DFT results

ordered MgSn₂Se₂.₅Te₀.₅ (P3m1) by HSE06 (remark: doubtful) => theoretical smallest valence-to-conduction band gap at the same k-point 0.267 eV
Mg3Pb4S3Se4 (R3m), +2.25% shear strain between [11-20] and [0001] by HSE06 => theoretical smallest valence-to-conduction band gap at the same k-point 1.383 eV
MoMn2Al5 (I4/mmm) by r2SCAN => net spin moment 0.6 μB/atom
SrRh2Si2 (I4/mmm) by PET-OMat-S (machine-learned potential) => bulk modulus K 79 GPa
ZrNbP₂ (P6̄m2), at a pressure of 5 GPa by HSE12 => DOS near EF (about ±0.2 eV) 0.445 states/eV per atom, Fermi velocity averaged over the Fermi surface 4.977 10⁵ m/s
bismuth diselenide (P1̄), at a pressure of 1 GPa by r²SCAN+D3(BJ) => volume per atom 28 Å³ per atom
BaRuO₄ (I4₁/a) by r2SCAN (remark: not the ground state) => average electron effective mass 1.97 m_0
CoCu₂Pt₂Pd₄ (Imm2) by mBEEF => net spin moment 0.3 μB/atom
PbHgSe₂ (Amm2), at a pressure of 2 GPa by r²SCAN+rVV10 => volume per atom 25 Å³ per atom
TaCoSi (P4/nmm) by TASK => DOS near EF (about ±0.4 eV) 0.496 states/eV per atom
RbCdInI₄Br₂ (C2), biaxial ε∥ = -0.75%, (001) plane by vdW-DF2 (remark: doubtful: it relaxed to a cell whose proportions differ from the given one's by over 8%) => volume per atom 45 Å³ per atom
Ta5Ni (C2/m) by r2SCAN => volume per atom 17 Å³ per atom
Rb₂CaF₂I₂ (I4/mmm) by PBEsol => formation enthalpy -2.5 eV per atom
SrPdAs₂O₆ (R3m) by PBEsol => aggregate shear-wave velocity VS 2.292 km s⁻¹, Debye temperature from elastic constants 301.4 K
HfSn₂SSe₅ (P3m1) by PET-OMat-S+D3(BJ) (machine-learned potential) (remark: without LO-TO splitting) => ω_max(Γ) 284 cm⁻¹
zirconium pentatelluride (Cmcm), +1.5% uniaxial deformation along [001], cell otherwise fixed by rev-vdW-DF2 => theoretical bandgap energy 0.0 eV [experiment: unstrained ZrTe5 (orthorhombic Cmcm): band gap 0.01 eV (single crystal, 2 K, magneto-optical transmission)]
carbon diselenide (Pa3̄), at a pressure of 1 GPa by MS-PBEl => harmonic mean of the directional hole effective masses 1.005 m_0
B6NP5 (Pmm2) by PBEsol => lowest zone-center optical phonon frequency (negative if imaginary) 202.5 cm⁻¹, strong-absorption onset (α = 10 μm⁻¹) 3.434 eV, 589 nm reflectivity 28.86 %, RI at 589 nm 3.320, extinction coefficient k at 589 nm 0.063, RI at 193 nm 3.196
NaLiRaSnSe4 (I-4), -2.4% biaxial strain in the (001) plane by HSE06 => theoretical smallest valence-to-conduction band gap at the same k-point 3.043 eV, median photon energy of the optical transitions 6.513 eV, energy relative to the unstrained structure 6.745 meV per atom, mean biaxial stress (tension positive) -1.516 GPa
Ag (Pm-3n) by r2SCAN => ρ 10.04 g cm⁻³, mean NN distance 2.690 Å, a 5.226 Å, average distance from the Ag site to the atoms in its nearest-neighbour shell 3.011 Å [experiment: Ag (Fm-3m): density 10524 kg/m³ (298 K, 99.9% Ag)]
rock-salt InP (Fm-3m), -1% biaxial strain in the (001) plane by r2SCAN => DOS near EF (about ±0.2 eV) 0.497 states/eV per atom, Fermi velocity averaged over the Fermi surface 7.001 10⁵ m/s, energy relative to the unstrained structure 2.491 meV per atom, mean biaxial stress (tension positive) -1.956 GPa
BeZn3TeS3 (Amm2) by r2SCAN => strong-absorption onset (α = 10 μm⁻¹) 3.807 eV, 589 nm reflectivity 20.21 %, RI at 589 nm 2.634, extinction coefficient k at 589 nm 0.013, RI at 193 nm 2.567, extinction coefficient k at 193 nm 2.449
VPtS₄ (Cm), 120° spiral magnetic order by rev-vdW-DF2 => mean NN distance 2.332 Å
WC-type niobium nitride, at a pressure of 1.5 GPa by WC => DOS near EF (about ±0.2 eV) 0.124 states/eV per atom